When NbI5 (P-1) at ambient pressure is measured, the volume is 37.95 Å³/atom (diffraction).
Q: What does rev-vdW-DF2 give for NbI5 in P-1 (at 2 GPa)?
A: The volume is 34.2 Å^3/atom.

Q: What does BEEF-vdW give for tetragonal RhCuAl2 in P4/mmm?
A: The volume is 13.6 Å^3/atom.

Task: estimate the PET-OMat-S (machine-learned potential) result for orthorhombic NbIr2Co in Ama2.
Answer: volume 14.3 Å^3/atom

Q: What does DFT (PBEsol) give for monoclinic FeCoPd4Mn10 in C2/m (remark: doubtful)?
A: The volume is 12.0 Å^3/atom.

In the lab, unstrained Ba3Cr2O8 (R-3m) shows a volume of 15.68 Å³/atom (296 K, diffraction).
Q: What does SevenNet-0 (machine-learned potential) give for rhombohedral Ba3Cr2O8 in R-3m (+2.25% (10-10) biaxial strain)?
A: The volume is 16.7 Å^3/atom.

Measurements on MgS (Fm-3m) find a volume of 17.61 Å³/atom (diffraction).
Task: estimate the DFT (PBEsol) result for MgS in P3m1.
Answer: volume 22.5 Å^3/atom

When unstrained Nb3Sb (Pm-3n) is measured, the volume is 18.24 Å³/atom (diffraction).
Task: estimate the r2SCAN meta-GGA result for Cr3Si-type Nb3Sb (uniaxial strain ε = +2% along [001]).
Answer: volume 18.6 Å^3/atom

Experiment gives HgBi2S4 (C2/m) a volume of 25.32 Å³/atom (diffraction).
Task: estimate the r2SCAN meta-GGA result for grumiplucite (HgBi2S4) in C2/m.
Answer: volume 26.2 Å^3/atom

Q: What does PET-OMat-S (machine-learned potential) give for tetragonal TaMnPt6 in P4/mmm?
A: The volume is 15.6 Å^3/atom.

Q: What does PET-OMat-S (machine-learned potential) give for monoclinic Y3GaSe2 in C2/c?
A: The volume is 24.8 Å^3/atom.

Q: What does DFT (PBEsol) give for Mn3CoPt4 in C2/m (remark: not the ground state)?
A: The volume is 13.8 Å^3/atom.

As measured, VO2 (Pnma) has a volume of 11.21 Å³/atom (diffraction).
Q: What does DFT (PBEsol) give for paramontroseite VO2 in Pnma?
A: The volume is 10.4 Å^3/atom.

Q: What does DFT (PBEsol) give for orthorhombic Pb2ZnTe3 in Immm?
A: The volume is 29.7 Å^3/atom.

Q: What does SevenNet-0 (machine-learned potential) give for Ti2AlC MAX phase in P63/mmc (uniaxial strain ε = -2% along [1-100])?
A: The volume is 13.9 Å^3/atom.

Q: What does MACE-MPA-0+D3(BJ) (machine-learned potential) give for In2Al3PAs4 in Imm2 (+3% biaxial strain in the (001) plane)?
A: The volume is 24.8 Å^3/atom.

Task: estimate the DFT (PBEsol) result for tetragonal WCoPt2 in I4/mmm (in the ferromagnetic phase).
Answer: volume 13.8 Å^3/atom

Task: estimate the r2SCAN meta-GGA result for cubic TaCoSi in F-43m.
Answer: volume 14.6 Å^3/atom

Task: estimate the DFT (PBEsol) result for monoclinic MnFeCo3PtNi2 in P2/m (+1.2% (001) biaxial strain).
Answer: volume 11.5 Å^3/atom

Q: What does DFT (PBEsol) give for tetragonal Sr2Ca2Bi2Se in I4/mmm (at 4 GPa)?
A: The volume is 31.7 Å^3/atom.

As measured, MoNi3 (Pmmn) has a volume of 11.90 Å³/atom (diffraction).
Task: estimate the r2SCAN meta-GGA result for MoNi3 in Pm-3n.
Answer: volume 11.8 Å^3/atom

In experiments on PbTe (Fm-3m), the volume is 33.60 Å³/atom (diffraction).
Q: What does r2SCAN+D3(BJ) give for zinc-blende PbTe in F-43m?
A: The volume is 47.4 Å^3/atom.

Q: What does DFT (PBEsol) give for rhombohedral FeCuSe3 in R-3?
A: The volume is 17.1 Å^3/atom.

Task: estimate the PBE+U result for tetragonal Ba5Ni2VO10 in I4/mmm.
Answer: volume 16.1 Å^3/atom

Task: estimate the DFT (PBEsol) result for tetragonal ZrRe2Pd9 in P4/mmm.
Answer: volume 14.9 Å^3/atom

Q: What does rev-vdW-DF2 give for monoclinic Pb2HgS2Cl2 in C2/m?
A: The volume is 28.7 Å^3/atom.

Q: What does r2SCAN meta-GGA give for monoclinic ordered Hf2.5Ti1.5Mo3 in Pm?
A: The volume is 17.8 Å^3/atom.

Task: estimate the HISS result for hexagonal GdPdGe in P-62m.
Answer: volume 19.7 Å^3/atom

Experiment gives KPrS2 (R-3m) a volume of 27.77 Å³/atom (302 K, diffraction).
Task: estimate the SevenNet-l3i5 (machine-learned potential) result for rhombohedral KPrS2 in R-3m.
Answer: volume 28.7 Å^3/atom

Task: estimate the DFT (PBEsol) result for Mn3Ir in I4/mmm.
Answer: volume 11.4 Å^3/atom

Task: estimate the vdW-DF-C09 result for triclinic PtSCl2 in P-1 (remark: doubtful: it relaxed to a cell whose proportions differ from the given one's by over 8%).
Answer: volume 20.9 Å^3/atom

Q: What does GFN1-xTB (tight binding) give for tetragonal Ir8Co in I4/mmm?
A: The volume is 14.6 Å^3/atom.

Q: What does SCAN+rVV10 give for YWAs3 in P21/m?
A: The volume is 29.6 Å^3/atom.